First-principles data

We ran HSE06 on the (110) surface of chalcopyrite ZnSnN2 (I-42d) (8.4 Å film) and found that its ionization energy is 6.0 eV.

When the (010) face of SrNiF4 (Cmc2_1) (film 14.3 angstroms in thickness) is calculated with LDA (remark: not the ground state), the ionization energy is 5.3 eV.

When the (110) face of Rb4HfTe4 (I-42m) (film 20.9 angstroms in thickness) is calculated with PBEsol, the ionization energy is 4.2 eV.

We ran r²SCAN+D4 on the (010) face of GaAl2Sb3 (Cc) (film 19.5 angstroms in thickness) and found that its ionization energy is 4.9 eV.

When a (100) thin film of CsVS3 (approximately 10 Å thick, indexed in the ordered unit cell, with Se on the outermost S sites) is calculated with r2SCAN, the ionization energy is 4.4 eV.

We ran rVV10 on a sheet of Bi2In2Sb2Te9 (C2/m) (1 layer) and found that its ionization energy is 5.3 eV.

We ran r2SCAN on the (11-20) surface of CdZn3S2Te2 (P3m1) (6.2 Å film) and found that its ionization energy is 5.8 eV.

We ran PBEsol on the (11-20) face of Li2TiN2 (P-3m1) (film 9.1 angstroms in thickness) and found that its ionization energy is 3.7 eV.

We ran WC on the (100) surface of CaAl2Se4 (I422) (11.2 Å film) and found that its ionization energy is 6.1 eV.

We ran r²SCAN+D3(BJ) on a 2D form of La2PbI2 (R-3m) (layer count 1) and found that its ionization energy is 4.5 eV.

We ran AM05 on a (010) film of Cs4RuO4 (about 13 Å thick (on the ordered crystal's own axes), with S for the outermost O) and found that its ionization energy is 1.3 eV.

We ran vdW-DF-cx on the (001) surface of RhNbO4 (P2/c) (12.8 Å film) and found that its ionization energy is 5.7 eV.

We ran rVV10 on the (110) face of ordered Mg0.5Hg0.5Te (I-42d) (film 13.7 angstroms in thickness) and found that its ionization energy is 5.4 eV.

We ran r²SCAN+D3(BJ) on a 2D form of MgPb2I6 (C2/m) (layer count 1) and found that its ionization energy is 6.4 eV.

We ran r2SCAN on the (001) face of Ca2CdSb2 (Pnma) (film 8.7 angstroms in thickness) and found that its ionization energy is 3.3 eV.

When the (10-11) surface of SrTiO3 (R-3) (8.9 Å film) is calculated with r²SCAN+D3(BJ), the ionization energy is 4.8 eV. As measured, SrTiO3 (cubic perovskite, Pm-3m) has an ionisation energy of 7.5 eV ((001) face, photoelectron spectroscopy).